Calculated properties

| Formula | Space group | measured | Functional | Result |
|---|---|---|---|---|
| tetragonal bismuth oxytelluride | I4/mmm | - | PBE | stiffness matrix element C33 94.75 GPa; stiffness matrix element C44 23.50 GPa |
| ScAlN2 | P3m1 | - | PBE | stiffness matrix element C33 196.5 GPa; stiffness matrix element C44 67.29 GPa |
| tetragonal zirconium(IV) oxide | - | Poisson's ratio 0.31 (298 K, partially stabilised with 3 mol% Y2O3); ZrO2 (phase not stated): longitudinal speed of sound 7020 m/s (ceramic, sample density 5.70 g/cm3), transverse speed of sound 3660 m/s (ceramic, sample density 5.70 g/cm3) | AM05 | stiffness matrix element C33 333.9 GPa; stiffness matrix element C44 37.14 GPa; Poisson's ratio (Voigt–Reuss–Hill average) 0.323; polycrystalline longitudinal elastic wave velocity vl 7.080 km s⁻¹; polycrystalline shear wave velocity 3.624 km s⁻¹; Debye temperature from elastic constants 540.2 K |
| ScIn2GaO6 | R3 | - | PBE | stiffness matrix element C33 226.1 GPa; stiffness matrix element C44 63.99 GPa; Poisson's ratio (Voigt–Reuss–Hill average) 0.313; polycrystalline longitudinal elastic wave velocity vl 6.471 km s⁻¹; polycrystalline shear wave velocity 3.374 km s⁻¹; Debye temperature from elastic constants 490.7 K |
| rutile ruthenia | - | - | PBE | stiffness matrix element C33 526.0 GPa; stiffness matrix element C44 112.5 GPa; Poisson's ratio (Voigt–Reuss–Hill average) 0.330 |
| rhombohedral BaCdF4 | R-3m | - | PBEsol | stiffness matrix element C33 121.1 GPa; stiffness matrix element C44 30.59 GPa |
| rhombohedral AlIn3PSb3 | R3m | - | r²SCAN | stiffness matrix element C33 98.97 GPa; stiffness matrix element C44 23.43 GPa; Poisson's ratio (Voigt–Reuss–Hill average) 0.278; HV (empirical estimate) 4.061 GPa; polycrystalline longitudinal elastic wave velocity vl 4.131 km s⁻¹; polycrystalline shear wave velocity 2.290 km s⁻¹ |
| rhombohedral yttrium monoaluminate | R32 | YAlO3 (perovskite structure, Pnma): longitudinal speed of sound 8.12 km/s (polycrystal), transverse speed of sound 4.57 km/s (polycrystal) | PBE | stiffness matrix element C33 225.0 GPa; stiffness matrix element C44 68.75 GPa; Poisson's ratio (Voigt–Reuss–Hill average) 0.312; polycrystalline longitudinal elastic wave velocity vl 7.586 km s⁻¹; polycrystalline shear wave velocity 3.963 km s⁻¹; Debye temperature from elastic constants 582.4 K |
| 2H-Si0.5Ge0.5 | - | - | PBEsol | stiffness matrix element C33 190.5 GPa; stiffness matrix element C44 45.00 GPa; Poisson's ratio (Voigt–Reuss–Hill average) 0.216; HV (empirical estimate) 8.580 GPa; polycrystalline longitudinal elastic wave velocity vl 6.311 km s⁻¹; polycrystalline shear wave velocity 3.798 km s⁻¹ |
| anatase titanium(IV) oxide | I41/amd | TiO2 (phase not stated): Poisson's ratio 0.28 (polycrystal, 298 K); TiO2 (rutile, P42/mnm): longitudinal speed of sound 9.253 km/s (single crystal, 298 K, Hill average from single-crystal constants, ultrasonic pulse), transverse speed of sound 5400 m/s (average value), Debye temperature 784.4 K (298 K, from elastic constants, Hill average of single-crystal elastic constants, ultrasonic pulse) | PBEsol | stiffness matrix element C33 192.1 GPa; stiffness matrix element C44 45.76 GPa; Poisson's ratio (Voigt–Reuss–Hill average) 0.363; polycrystalline longitudinal elastic wave velocity vl 8.277 km s⁻¹; polycrystalline shear wave velocity 3.837 km s⁻¹; Debye temperature from elastic constants 572.6 K |
| SiO2 | I41/amd | - | vdW-DF-C09 | stiffness matrix element C33 338.9 GPa; stiffness matrix element C44 151.0 GPa |
| tetragonal YCd4SbO4 | P4/mmm | - | r²SCAN | stiffness matrix element C33 122.7 GPa; stiffness matrix element C44 33.46 GPa; Poisson's ratio (Voigt–Reuss–Hill average) 0.332; polycrystalline longitudinal elastic wave velocity vl 4.425 km s⁻¹; polycrystalline shear wave velocity 2.220 km s⁻¹; Debye temperature from elastic constants 283.4 K |
| rhombohedral Cs2Ga2SO3 | R-3m | - | LDA | stiffness matrix element C33 99.32 GPa; stiffness matrix element C44 18.76 GPa; Poisson's ratio (Voigt–Reuss–Hill average) 0.345; polycrystalline longitudinal elastic wave velocity vl 4.694 km s⁻¹; polycrystalline shear wave velocity 2.286 km s⁻¹; Debye temperature from elastic constants 275.2 K |
| rhombohedral AlBP2 | R3m | - | PBEsol | stiffness matrix element C33 282.9 GPa; stiffness matrix element C44 60.53 GPa; Poisson's ratio (Voigt–Reuss–Hill average) 0.228; HV (empirical estimate) 10.83 GPa; polycrystalline longitudinal elastic wave velocity vl 8.822 km s⁻¹; polycrystalline shear wave velocity 5.237 km s⁻¹ |
| trigonal HgGe2Br6 | P-3m1 | - | rVV10 | stiffness matrix element C33 27.78 GPa; stiffness matrix element C44 5.93 GPa; Poisson's ratio (Voigt–Reuss–Hill average) 0.326 |
| wurtzite zinc telluride | P63mc | ZnTe (F-43m): Poisson's ratio 0.3 (isotropic average of measured elastic constants), longitudinal speed of sound 3.8 km/s (298 K); ZnTe (zincblende, F-43m): Debye temperature 223 K (from elastic constants, low-temperature limit) | PBEsol | stiffness matrix element C33 101.2 GPa; stiffness matrix element C44 19.68 GPa; Poisson's ratio (Voigt–Reuss–Hill average) 0.295; polycrystalline longitudinal elastic wave velocity vl 3.784 km s⁻¹; polycrystalline shear wave velocity 2.040 km s⁻¹; Debye temperature from elastic constants 223.8 K |